First-principles data

Compound, Space group, Theory, Remark, Result, experiment
Au3ZnSb2, I4/mmm, r2SCAN meta-GGA, -, volume-normalised absorption cross-section of a small spherical particle in water over 400–700 nm 9.8 μm²/μm³; volume-normalised absorption cross-section of a small spherical particle in water over 700–1350 nm 2.0 μm²/μm³, -
SrYCuTe2S, Cmcm, HSE06 hybrid DFT, -, theoretical Eg^dir 1.75 eV; theoretical band gap including spin-orbit coupling 1.04 eV; theoretical Eg^dir (with SOC) 1.62 eV, -
Zr3AuN, Pm-3m, r2SCAN meta-GGA, -, first-neighbor distance r(Zr–N) 2.22 Å; first-neighbor distance r(Zr–Au) 3.14 Å, -
Sc5Zr4Zn, P4/mmm, r2SCAN meta-GGA, -, spectral width of the indefinite-permittivity range 0.00 eV; interband ε2 averaged over 800–2500 nm 44, -
ScAu3, Pmmn, r2SCAN meta-GGA, -, stiffness matrix element C44 51.7 GPa; stiffness matrix element C55 36.2 GPa; stiffness matrix element C66 29.8 GPa, -
Er5Pt2Bi, I4/mcm, r2SCAN meta-GGA, -, reflectance at 450 nm 40 %; reflectance at 550 nm 45 %; reflectance at 633 nm 53 %; reflectance at 650 nm 54 %, -
C14H12Br2N2Pb, C2/c, r2SCAN+rVV10, -, ρ_calc 2.59 g/cc, -
Cu3Ga2(SeO3)6, P21/c, r2SCAN+U, -, ΔHf -1.11 eV per atom, -
KGe2SbBr8, P-1, r2SCAN+rVV10, -, mean atomic volume 33.5 Å^3/atom, -
ScIrPtAl, F-43m, r2SCAN meta-GGA, -, average Bader volume of Sc 9.0 Å^3; average Bader volume of Ir 24.0 Å^3; average Bader volume of Pt 23.0 Å^3; average Bader volume of Al 5.9 Å^3, -
Hf2ZrCo2Pd2As4, Pm, r2SCAN meta-GGA, -, average Hf Bader charge 1.71 e; average Zr Bader charge 1.62 e; average Co Bader charge -0.19 e; average Pd Bader charge -0.51 e; average As Bader charge -0.91 e, -
MnScF7, P21, r2SCAN+U, -, stiffness matrix element C46 5.7 GPa, -
Mg2Al2Po5, P-3m1, r2SCAN+rVV10, -, electron effective mass for density of states calculations 0.064 m₀; 300 K effective density of conduction-band states NC 4e+17 cm^-3; E_CB2 − E_CB1 0.83 eV; mh 0.91 m₀; mdh* 4.1 m₀; effective DOS Nv (T = 300 K) 2.1e+20 cm^-3, -
MnPt3Zn2, P4/mmm, r2SCAN meta-GGA, -, stiffness matrix element C11 313 GPa; stiffness matrix element C12 97.0 GPa; stiffness matrix element C13 166 GPa; stiffness matrix element C33 235 GPa; stiffness matrix element C44 93.3 GPa; stiffness matrix element C66 65.9 GPa, -
La4SnSbS2, P2/m, r2SCAN+rVV10, -, "ħω_p (intraband, unscreened) 2.96 eV; energy of the lowest plasmon mode 11.35 eV; fraction of incident sunlight absorbed by an opaque specimen 64 %; light transmittance τv of a 10 nm layer 45 %; spectral width of the indefinite-permittivity range 0.00 eV; interband ε2 averaged over 800–2500 nm 8.8", -
Sc2Pt3Cu2, C2/m, r2SCAN meta-GGA, -, mean atomic volume 15.9 Å^3/atom, -
PdAg, C2/m, r2SCAN meta-GGA, -, ρλ along the worst axis 16.8 ×10⁻¹⁶ Ω m², -
Y2Ag3Al5, Ibam, r2SCAN meta-GGA, -, number of electrons in occupied 4d states per Y atom 2.1; occupied Y 4d band centre relative to EF -1.97 eV; number of electrons in occupied 4d states per Ag atom 9.7; occupied Ag 4d band centre relative to EF -5.89 eV; number of electrons in occupied 3p states per Al atom 2.4; occupied Al 3p band centre relative to EF -3.00 eV, -
La6Ag2Al, Immm, r2SCAN meta-GGA, -, partial DOS of La 5d states at EF per eV and La atom 1.34; partial DOS of La 4f states at EF per eV and La atom 0.13; partial DOS of Ag 4d states at EF per eV and Ag atom 0.068; partial DOS of Al 3p states at EF per eV and Al atom 0.46, -
Dy5C2Br9, P21/c, HSE06 hybrid DFT, 4f levels left out, theoretical Eg^dir 1.35 eV, -
Ca6As2ON, P4/mmm, r2SCAN meta-GGA, -, partial DOS of Ca 3d states at EF per eV and Ca atom 0.36; partial DOS of As 4s states at EF per eV and As atom 0.035; partial DOS of As 4p states at EF per eV and As atom 0.033; partial DOS of O 2p states at EF per eV and O atom 0.004; partial DOS of N 2p states at EF per eV and N atom 0.007, -
TiRhBi, F-43m, r2SCAN meta-GGA, -, energy offset between the first and second valence bands 0.00 eV, -
Hf2TaPd, P4/mmm, r2SCAN meta-GGA, -, stiffness matrix element C11 207 GPa; stiffness matrix element C12 132 GPa; stiffness matrix element C13 144 GPa; stiffness matrix element C33 156 GPa; stiffness matrix element C44 83.3 GPa; stiffness matrix element C66 71.1 GPa, -
CsCeScS5, Cmcm, r2SCAN+rVV10, -, hole eff. mass (c direction) 0.78 m₀; mh* (∥ a) 2.2 m₀; hole effective mass along the b axis 3.8 m₀, -
RbK3Tl4Cl8, R-3m, r2SCAN+rVV10, -, mean atomic volume 31.9 Å^3/atom, -
Sc2Au4Al3, Cmce, r2SCAN meta-GGA, -, DOS at the Fermi level (SOC included) 0.36 per eV per atom, -
Tl4AgZn3F12, Im-3m, r2SCAN meta-GGA, -, magnetic moment per atom 0.00 μB/atom, -
Cs3Ac(AsO4)2, P-3m1, r2SCAN with spin–orbit coupling, -, VB spin splitting 0.00 meV; valence-band spin-splitting coefficient α 0.00 eV Å; magnitude of the conduction-band spin splitting 0.00 meV; spin-splitting strength α in the conduction band 0.00 eV Å, -
BiTaO4, C2/c, r2SCAN meta-GGA, -, mean atomic volume 15.7 Å^3/atom, BiTaO4 (Pnna): volume = 13.72 Å³/atom (diffraction)
LaPtIn3, I4mm, r2SCAN meta-GGA, -, reflectance at 450 nm 50 %; reflectance at 550 nm 52 %; reflectance at 633 nm 54 %; reflectance at 650 nm 56 %, -
CaScPt2Zn2, P-3m1, r2SCAN meta-GGA, -, reflectance dip wavelength 490 nm; reflectance R(λ_dip) 44 %, -
C38H18O12S2, P-1, r2SCAN+rVV10 shifted to the HSE06 gap, -, refractive index n for 589 nm light polarised at 53° to the c axis 1.59; refractive index n for 589 nm light polarised at 37° to the c axis 2.42; RI at 589 nm (vibration direction 31° from b) 2.46, -